4H-SnS2, Li-on-Sn substitution, 1 in 8 | vdW-DF | net μ_spin per cell 2.955 μB | maximum local spin moment 0.433 μB
(11-20)-oriented TlCaSbCl6 surface (P312), 14.0 Å film | DFT-r2SCAN | specific surface energy 0.19 J/m²
GaCr6Ge (Pm-3), Pb-on-Ga substitution, 1 in 4 | r²SCAN-L (remark: doubtful: it includes the strain energy of another functional's geometry) | energy of substitution 3.13 eV
VZnAgO4 (I-4) | DFT-PBEsol | heat of formation -1.63 eV/atom
Zn6Ag6Sr (C2/m), neutral Zn vacancy (site 1 of 2), 26-atom cell, from the pure elements | GAM (remark: doubtful: it includes the strain energy of another functional's geometry) | E_f 1.09 eV
monoclinic NbLaO4, Al-on-Nb substitution, 1 in 4 | DFT-HSE06 | calculated largest Eg near the Fermi energy 3.276 eV | calculated gap between the highest occupied and lowest unoccupied levels 1.944 eV | net μ_spin per cell 2 μB | maximum local spin moment 0.759 μB [lab value: undoped NbLaO4 (monoclinic fergusonite, C2/c): band gap = 4.35 eV (powder, UV-vis diffuse reflectance)]
GaAl4N3As2 (P1) | PET-OMat-S+D3(BJ) (machine-learned potential) | volume per atom 14.5 Å³ per atom
Ti2LaBa2O7 (I4/mmm), neutral Ti vacancy, 24-atom cell, from the pure elements | DFT-r2SCAN (remark: doubtful: it includes the strain energy of another functional's geometry) | E_f 9.76 eV
MnV2Ti (Immm) | MACE-MPA-0 (machine-learned potential) | incompressibility 169 GPa
(100)-oriented ZnCd2S2Te surface (Imm2), 4.1 Å film | sX-LDA | calculated Eg 2.45 eV
Ga2PAs, (110) film, about 10 Å thick, with Sb for the outermost As | DFT-r2SCAN | electron affinity χ 4.02 eV
Au3In3Sn (R-3), (10-11) surface, 13.1 Å film | DFT-r2SCAN | work function Φ 4.24 eV
Ge3Sb2SeTe5 (Cm), neutral Te vacancy (site 5 of 5), 33-atom cell | DFT-HSE06 | DOS within ~0.4 eV of EF 0.358 states/eV per atom
LaAlGeO5 (C2/c), neutral O vacancy (next to 2 Al), 32-atom cell, from the pure elements | DFT-r2SCAN | E_f 7.03 eV
Bi2RhTi4 (C2/c) | vdW-DF-cx (remark: doubtful: the average over energy may be far from the value at the Fermi level itself, and can even change the other way) | DOS within ~0.4 eV of EF 1.059 states/eV per atom
NbTa2Sb (P42/mmc), neutral Nb-on-Ta antisite, 32-atom cell | DFT-r2SCAN | DOS within ~0.4 eV of EF 0.531 states/eV per atom